Crystal	Symmetry	Case	Method	Remark	Highest optical phonon frequency at Γ [cm-1]	experiment
rock-salt lithium chloride	Fm3̄m	-	LDA	without LO-TO splitting	229	LiCl (Fm-3m): highest zone-centre phonon 201 cm⁻¹ (film, far-infrared transmission)
orthorhombic C₆H₂Br₂N₂O	P2₁2₁2₁	at 1 GPa	rVV10	without LO-TO splitting	3139	-